{"formula": "orthorhombic Hg4PbSiP4", "sg": "Amm2, #38", "xc": "DFT (r2SCAN)", "remark": "doubtful", "density of states within about 0.2 eV of the Fermi level [states/eV per atom]": 0.282}
{"formula": "tetragonal PtOS", "sg": "P4/nmm, #129", "xc": "WC", "density of states within about 0.2 eV of the Fermi level [states/eV per atom]": 0.512}
{"formula": "Ag", "case": "pressurized to 1.5 GPa", "xc": "SCC-DFTB (tight binding)", "density of states within about 0.2 eV of the Fermi level [states/eV per atom]": 0.333, "mean Fermi velocity [10⁵ m/s]": 11.74}
{"formula": "orthorhombic TaHf2NbC4", "sg": "Pmmm, #47", "xc": "PW91", "density of states within about 0.2 eV of the Fermi level [states/eV per atom]": 0.391}
{"formula": "B2 AlRu", "sg": "Pm-3m", "xc": "optB88-vdW", "density of states within about 0.2 eV of the Fermi level [states/eV per atom]": 0.814, "mean Fermi velocity [10⁵ m/s]": 5.424, "shear modulus (Hill average) [GPa]": 103.0, "Young's modulus (Hill average) [GPa]": 263.8, "elastic constant C11 [GPa]": 313.4, "elastic constant C12 [GPa]": 143.7, "measured": "shear modulus 106 GPa (polycrystal, experimental column of Table 8), Young's modulus 271 GPa (polycrystal, experimental column of Table 8)"}
{"formula": "tetragonal CoPtNi2", "sg": "P4mm, #99", "xc": "DFT (PBE)", "density of states within about 0.2 eV of the Fermi level [states/eV per atom]": 1.326, "mean Fermi velocity [10⁵ m/s]": 2.749, "spin polarisation near the Fermi level [%]": -69.64, "largest spin moment on one atom [μB]": 1.820, "Drude plasma energy (mean over directions) [eV]": 6.084, "Drude plasma energy (in the basal plane) [eV]": 6.493}
{"formula": "orthorhombic AlSi2O6", "sg": "C222, #21", "case": "-3% biaxial strain parallel to (001), zero out-of-plane strain", "xc": "DFT (PBE)", "density of states within about 0.2 eV of the Fermi level [states/eV per atom]": 0.677}
{"formula": "tetragonal BaEuV2O6", "sg": "P4/mmm, #123", "xc": "DFT (PBEsol)", "remark": "doubtful", "density of states within about 0.2 eV of the Fermi level [states/eV per atom]": 0.798, "spin polarisation near the Fermi level [%]": 55.80}
{"formula": "monoclinic Pd5Ge2Si3", "sg": "C2/m, #12", "case": "pressurized to 6 GPa", "xc": "DFT (LDA)", "remark": "doubtful: the average over energy may be far from the value at the Fermi level itself, and can even change the other way", "density of states within about 0.2 eV of the Fermi level [states/eV per atom]": 0.321}
{"formula": "tetragonal Fe2Pt3Co3", "sg": "P-4m2, #115", "xc": "DFT (PBE)", "density of states within about 0.2 eV of the Fermi level [states/eV per atom]": 0.814, "spin polarisation near the Fermi level [%]": -55.30, "largest spin moment on one atom [μB]": 2.987}
{"formula": "Ag2Ni3Sn2", "sg": "Cm", "xc": "DFT (PBEsol)", "density of states within about 0.2 eV of the Fermi level [states/eV per atom]": 0.614}
{"formula": "orthorhombic TaMoPt2", "sg": "Pmm2, #25", "case": "lattice parameters set to WMoPt2 values", "xc": "DFT (PBEsol)", "density of states within about 0.2 eV of the Fermi level [states/eV per atom]": 0.447, "mean Fermi velocity [10⁵ m/s]": 5.403}
{"formula": "CuO", "sg": "P4/nmm", "xc": "DFT (LDA)", "density of states within about 0.2 eV of the Fermi level [states/eV per atom]": 0.509, "mean Fermi velocity [10⁵ m/s]": 4.705}
{"formula": "hexagonal Hf", "sg": "P6/mmm, #191", "xc": "DFT (r2SCAN)", "density of states within about 0.2 eV of the Fermi level [states/eV per atom]": 0.666, "mean Fermi velocity [10⁵ m/s]": 3.828}
{"formula": "trigonal CdSiAs2", "sg": "P3m1, #156", "case": "pressurized to 2 GPa", "xc": "DFT (LDA)", "density of states within about 0.2 eV of the Fermi level [states/eV per atom]": 0.361, "mean Fermi velocity [10⁵ m/s]": 4.332}
{"formula": "monoclinic Cu2NBr", "sg": "C2, #5", "xc": "DFT (LDA)", "density of states within about 0.2 eV of the Fermi level [states/eV per atom]": 0.536, "mean Fermi velocity [10⁵ m/s]": 4.739}
{"formula": "rhombohedral Li2Sb2O3Te3", "sg": "R3, #146", "case": "-1% [0001] uniaxial strain", "xc": "DFT (PBEsol)", "density of states within about 0.2 eV of the Fermi level [states/eV per atom]": 0.096, "energy relative to the unstrained cell [meV/atom]": 0.475, "uniaxial stress, positive in tension [GPa]": -0.654}
{"formula": "Bi2RuFeO6", "sg": "R3", "case": "-0.8% uniaxial strain along [0001]", "xc": "DFT (r2SCAN)", "density of states within about 0.2 eV of the Fermi level [states/eV per atom]": 0.357, "spin polarisation near the Fermi level [%]": -99.98, "largest spin moment on one atom [μB]": 3.935, "energy relative to the unstrained cell [meV/atom]": 0.288, "uniaxial stress, positive in tension [GPa]": -0.653}
{"formula": "tetragonal NaZn2Ga2", "sg": "I4/mmm, #139", "xc": "DFT (LDA)", "density of states within about 0.2 eV of the Fermi level [states/eV per atom]": 0.414}
{"formula": "tetragonal Zr2CN", "sg": "P4/mmm, #123", "case": "under biaxial strain of -1.5% in the (100) plane", "xc": "DFT (PBEsol)", "density of states within about 0.2 eV of the Fermi level [states/eV per atom]": 0.246, "mean Fermi velocity [10⁵ m/s]": 8.088, "energy relative to the unstrained cell [meV/atom]": 9.743, "mean in-plane stress, positive in tension [GPa]": -8.578}
{"formula": "MoNbTe4", "sg": "P-6m2", "xc": "DFT (LDA)", "density of states within about 0.2 eV of the Fermi level [states/eV per atom]": 0.556}
{"formula": "monoclinic ZrHf3Si4", "sg": "Pm, #6", "xc": "DFT (PBE)", "density of states within about 0.2 eV of the Fermi level [states/eV per atom]": 0.231}
{"formula": "tetragonal GdCo2SnGe", "sg": "I4mm, #107", "xc": "DFT (PBE)", "density of states within about 0.2 eV of the Fermi level [states/eV per atom]": 0.744, "spin polarisation near the Fermi level [%]": 2.55, "largest spin moment on one atom [μB]": 6.784}
{"formula": "tetragonal TiNbCN", "sg": "P4/mmm, #123", "case": "lattice parameters set to HfNbCN values", "xc": "rSCAN", "density of states within about 0.2 eV of the Fermi level [states/eV per atom]": 0.416, "mean Fermi velocity [10⁵ m/s]": 6.839}
{"formula": "β-tin Ge", "sg": "I41/amd, #141", "xc": "rev-vdW-DF2", "density of states within about 0.2 eV of the Fermi level [states/eV per atom]": 0.431, "mean Fermi velocity [10⁵ m/s]": 12.64}
{"formula": "monoclinic Pd4AuAgSn4", "sg": "Pm, #6", "xc": "optB88-vdW", "density of states within about 0.2 eV of the Fermi level [states/eV per atom]": 0.345}
{"formula": "HfPdSe4", "sg": "P2/m", "xc": "DFT (r2SCAN)", "density of states within about 0.2 eV of the Fermi level [states/eV per atom]": 0.180}
{"formula": "trigonal PtCo2Ni", "sg": "P3m1, #156", "case": "-0.8% [1-100] uniaxial strain", "xc": "DFT (PBEsol)", "density of states within about 0.2 eV of the Fermi level [states/eV per atom]": 0.876, "mean Fermi velocity [10⁵ m/s]": 3.571, "spin polarisation near the Fermi level [%]": -59.83, "largest spin moment on one atom [μB]": 1.748, "energy relative to the unstrained cell [meV/atom]": 0.813, "uniaxial stress, positive in tension [GPa]": -2.649}
{"formula": "cubic perovskite SrCoO3", "sg": "Pm-3m", "xc": "LAK", "density of states within about 0.2 eV of the Fermi level [states/eV per atom]": 0.485, "spin polarisation near the Fermi level [%]": -59.70, "largest spin moment on one atom [μB]": 2.534, "measured": "ordered moment 2.5 μB (cubic perovskite, single crystal, for Co, high-pressure synthesis)"}
{"formula": "Ga2AlNAs2", "sg": "P3m1", "case": "+1.5% biaxial strain in the (0001) plane", "xc": "DFT (PBEsol)", "density of states within about 0.2 eV of the Fermi level [states/eV per atom]": 0.101}
{"formula": "tetragonal Eu2SeTe", "sg": "P4/mmm, #123", "xc": "PW91", "remark": "doubtful", "density of states within about 0.2 eV of the Fermi level [states/eV per atom]": 0.618, "spin polarisation near the Fermi level [%]": 82.10}
{"formula": "LiCd", "sg": "Pm-3m", "xc": "DFT (PBEsol)", "density of states within about 0.2 eV of the Fermi level [states/eV per atom]": 0.305}